DFT results

Ta-site Nb (Nb_Ta) in Al6TaTi (P4/mmm, tetragonal) (1 in 4) was studied in r2SCAN, where its a-axis lattice constant equals 3.823 Å, its cell parameter along the c axis equals 8.562 Å, its average of the 12 shortest interatomic distances from the doping site equals 2.820 Å and its per-atom volume change ΔV/V0 equals 0.071 %.
Zn-site Al (Al_Zn) (site 2 of 6) in Zn6S5Te (P3m1, trigonal) (1 in 18) was studied in PBE, where its a-axis lattice constant equals 3.961 Å, its cell parameter along the c axis equals 19.43 Å, its average of the 4 shortest interatomic distances from the doping site equals 2.325 Å and its per-atom volume change ΔV/V0 equals 1.477 %.
Te-site Sb (Sb_Te) (next to 3 W) in HfWS2Te2 (P3m1, trigonal) (1 in 8) was studied in rVV10, where its a-axis lattice constant equals 3.547 Å, its cell parameter along the c axis equals 13.36 Å, its average of the 3 shortest interatomic distances from the doping site equals 2.836 Å and its per-atom volume change ΔV/V0 equals 0.251 %.
Within r2SCAN, LaTaO4 (Cmc21) is found to have an a-axis lattice constant of 3.956 Å, a cell parameter along the b axis of 14.73 Å and a cell parameter along the c axis of 5.646 Å. Measurements on LaTaO4 (Cmc21) find a = 3.948, b = 14.688, c = 5.679 Å (diffraction, on the paper's own axes).
Within PBE, Ga5AlPAs5 (Pm) is found to have an a-axis lattice constant of 6.982 Å, a cell parameter along the b axis of 4.037 Å and a cell parameter along the c axis of 9.876 Å.
As-site Ge (Ge_As) in lautite (CuAsS) (1 in 8) was studied in r2SCAN, where its a-axis lattice constant equals 11.32 Å, its cell parameter along the b axis equals 3.776 Å, its cell parameter along the c axis equals 5.401 Å, its average of the 4 shortest interatomic distances from the doping site equals 2.415 Å and its per-atom volume change ΔV/V0 equals -0.187 %.
Within rev-vdW-DF2, lead monoxide (Pmn21, orthorhombic) is found to have an a-axis lattice constant of 3.528 Å, a cell parameter along the b axis of 6.056 Å, a cell parameter along the c axis of 3.571 Å, a D_calc of 9.715 g/cc, a mean nearest-neighbour (NN) spacing of 2.250 Å and a mean spacing of neighbouring layers of 6.056 Å. In experiments on PbO (litharge (tetragonal), P4/nmm), the density is 9.3 g/cm³.
Sr-site Pb (Pb_Sr) in BST50 (P4mm, tetragonal) (1 in 4) was studied in PBE, where its a-axis lattice constant equals 3.954 Å, its cell parameter along the c axis equals 8.269 Å, its average of the 12 shortest interatomic distances from the doping site equals 2.847 Å and its per-atom volume change ΔV/V0 equals 0.978 %.
potassium hexachlorotungstate(IV) (Fm-3m, cubic) was studied in PBE, where its a-axis lattice constant equals 9.943 Å, its D_calc equals 3.208 g/cc, its mean nearest-neighbour (NN) spacing equals 2.633 Å and its minimum interatomic distance equals 2.380 Å. Experimentally, K2WCl6 (Fm-3m) has a = 9.88 Å (K2PtCl6 type).
InAl5N6 (C2/m, monoclinic) was studied in PBEsol, where its a-axis lattice constant equals 5.107 Å, its cell parameter along the b axis equals 8.855 Å, its cell parameter along the c axis equals 5.099 Å, its D_calc equals 5.099 g/cc, its mean nearest-neighbour (NN) spacing equals 2.002 Å and its mean In–neighbor distance (6 nearest neighbors) equals 2.193 Å.
Within r2SCAN, B substituting for C in TiMoC2 (R-3m) (1 in 14) is found to have an a-axis lattice constant of 3.061 Å, a cell parameter along the c axis of 15.18 Å, an average of the 6 shortest interatomic distances from the doping site of 2.202 Å and a per-atom volume change ΔV/V0 of 0.589 %.
Within PBEsol, rhombohedral LN (R3c, rhombohedral) is found to have an a-axis lattice constant of 5.133 Å and a cell parameter along the c axis of 13.81 Å. When it is measured, a = 5.146, c = 13.859 Å (ferroelectric R3c, single crystal, hexagonal setting, single-crystal XRD).
Hg3ZnTe4 (P-43m) was studied in PBEsol, where its a-axis lattice constant equals 6.404 Å.
Within PBE, Se-site Te (Te_Se) in Sn2S3Se (Imm2, orthorhombic) (1 in 4) is found to have an a-axis lattice constant of 7.539 Å, a cell parameter along the b axis of 7.690 Å, a cell parameter along the c axis of 10.69 Å, an average of the 3 shortest interatomic distances from the doping site of 2.907 Å and a per-atom volume change ΔV/V0 of 1.780 %.
chromium silicon telluride (R-3, rhombohedral) was studied in rev-vdW-DF2, where its a-axis lattice constant equals 6.814 Å and its cell parameter along the c axis equals 20.41 Å. In the lab, it shows a = 6.758 Å (hexagonal).
As substituting for S (7-fold site) in K6ZnS4 (P63mc) (6.25% As) was studied in PBEsol, where its a-axis lattice constant equals 9.691 Å, its cell parameter along the c axis equals 7.613 Å, its mean nearest-neighbor distance dNN of the dopant site equals 2.470 Å and its per-atom volume change ΔV/V0 equals 1.156 %.
Within PBEsol, K2PdCl4 (P4/mmm) is found to have an a-axis lattice constant of 6.985 Å, a cell parameter along the c axis of 4.093 Å, a D_calc of 2.714 g/cc, a mean nearest-neighbour (NN) spacing of 2.555 Å and a mean K–neighbor distance (8 nearest neighbors) of 3.212 Å. In experiments on K2PdCl4 (P4/mmm), a = 7.075, c = 4.112 Å (X-ray diffraction) and the density is 2.67 g/cm³ (298 K).
CoCuAs4 (P-1) was studied in PBE, where its a-axis lattice constant equals 3.605 Å, its cell parameter along the b axis equals 5.168 Å, its cell parameter along the c axis equals 6.059 Å, its D_calc equals 6.584 g/cc, its mean nearest-neighbour (NN) spacing equals 2.355 Å and its minimum interatomic distance equals 2.333 Å.
CrWSn2S8 (Pmm2, orthorhombic) was studied in rev-vdW-DF2, where its a-axis lattice constant equals 3.167 Å, its cell parameter along the b axis equals 9.406 Å, its cell parameter along the c axis equals 8.087 Å, its D_calc equals 5.029 g/cc, its mean nearest-neighbour (NN) spacing equals 2.306 Å and its mean spacing of neighbouring layers equals 8.087 Å.
La substituting for Zr in ZrVF6 (I4/mmm) (1 in 4) was studied in PBEsol, where its a-axis lattice constant equals 5.792 Å, its cell parameter along the c axis equals 8.188 Å, its average of the 6 shortest interatomic distances from the doping site equals 2.243 Å and its per-atom volume change ΔV/V0 equals 4.453 %.
Within PBEsol, CoFe2 (Fmmm, orthorhombic) is found to have an a-axis lattice constant of 2.791 Å, a cell parameter along the b axis of 3.970 Å, a cell parameter along the c axis of 11.88 Å, a D_calc of 8.608 g/cc, a mean nearest-neighbour (NN) spacing of 2.416 Å and a minimum interatomic distance of 2.416 Å.
Within PBE, S substituting for P in InAlPAs (Pmm2) (under -1.5% of biaxial strain in the (001) plane ({001} on the underlying tetragonal axes), 12.5% S) is found to have an a-axis lattice constant of 4.044 Å, a cell parameter along the b axis of 4.072 Å, a cell parameter along the c axis of 5.977 Å, an average of the 4 shortest interatomic distances from the doping site of 2.565 Å and a per-atom volume change ΔV/V0 of 0.771 %.
Within PBEsol, Co-site Fe (Fe_Co) in CoRh (P-6m2, hexagonal) (1 in 18) is found to have an a-axis lattice constant of 2.620 Å, a cell parameter along the c axis of 4.139 Å, an average of the 12 shortest interatomic distances from the doping site of 2.603 Å and a per-atom volume change ΔV/V0 of 0.196 %.
Within PBE, substitutional In (In_Au) in gold (Im-3m, cubic) (1 in 32) is found to have an a-axis lattice constant of 3.311 Å, an average of the 8 shortest interatomic distances from the doping site of 2.880 Å and a per-atom volume change ΔV/V0 of 0.701 %.
Zn substituting for Li (next to 1 Bi, 10 Li and 3 Sb) in Li6SbBi (R-3m) (under -0.5% of biaxial strain in the (0001) plane ({111} on the underlying cubic axes), 1 in 24) was studied in PBEsol, where its a-axis lattice constant equals 4.621 Å, its cell parameter along the c axis equals 22.86 Å, its average of the 14 shortest interatomic distances from the doping site equals 3.013 Å and its per-atom volume change ΔV/V0 equals 0.466 %.
ZnBaPF (P4/nmm, tetragonal) was studied in PBE, where its a-axis lattice constant equals 4.180 Å, its cell parameter along the c axis equals 9.564 Å, its D_calc equals 5.023 g/cc, its mean nearest-neighbour (NN) spacing equals 2.583 Å and its minimum interatomic distance equals 2.521 Å. When ZnBaPF (P4/nmm) is measured, a = 4.156 Å (powder).
Within PBEsol, Ni-site Cu (Cu_Ni) in NiCoGeSi (Pmm2, orthorhombic) (25% Cu) is found to have an a-axis lattice constant of 3.176 Å, a cell parameter along the b axis of 3.175 Å, a cell parameter along the c axis of 4.748 Å, an average of the 6 shortest interatomic distances from the doping site of 2.436 Å and a per-atom volume change ΔV/V0 of 1.272 %.
W2AlSi3 (P4mm) was studied in PBE, where its a-axis lattice constant equals 3.233 Å and its cell parameter along the c axis equals 8.101 Å.
Ge-site Al (Al_Ge) (site 2 of 2) in Ge2CSi7 (P1, triclinic) (1 in 8) was studied in r2SCAN, where its a-axis lattice constant equals 3.680 Å, its cell parameter along the b axis equals 5.283 Å, its cell parameter along the c axis equals 9.929 Å, its average of the 4 shortest interatomic distances from the doping site equals 2.399 Å and its per-atom volume change ΔV/V0 equals 0.281 %.
Y-site La (La_Y) in A-type yttrium(III) oxide (1 in 18) was studied in PBE, where its a-axis lattice constant equals 3.687 Å, its cell parameter along the c axis equals 5.917 Å, its average of the 7 shortest interatomic distances from the doping site equals 2.487 Å and its per-atom volume change ΔV/V0 equals 1.209 %.
M'-lutetium tantalate was studied in r2SCAN, where its a-axis lattice constant equals 5.068 Å, its cell parameter along the b axis equals 5.423 Å, its cell parameter along the c axis equals 5.251 Å, its D_calc equals 9.719 g/cc, its mean nearest-neighbour (NN) spacing equals 1.972 Å and its angle between the a and c axes of the conventional cell equals 96.13 degrees. Measurements on it find a = 5.237, b = 5.424, c = 5.058 Å (M'-type fergusonite, P2/a, ceramic, P2/a setting, powder XRD, on the paper's own axes). Measurements on LuTaO4 (phase not stated) find a density of 9.75 g/cm³.
Zr2Ti2VN5 (Imm2) was studied in PBEsol, where its a-axis lattice constant equals 3.065 Å, its cell parameter along the b axis equals 4.361 Å, its cell parameter along the c axis equals 15.29 Å, its D_calc equals 6.486 g/cc, its mean nearest-neighbour (NN) spacing equals 2.131 Å and its mean Zr–neighbor distance (6 nearest neighbors) equals 2.200 Å.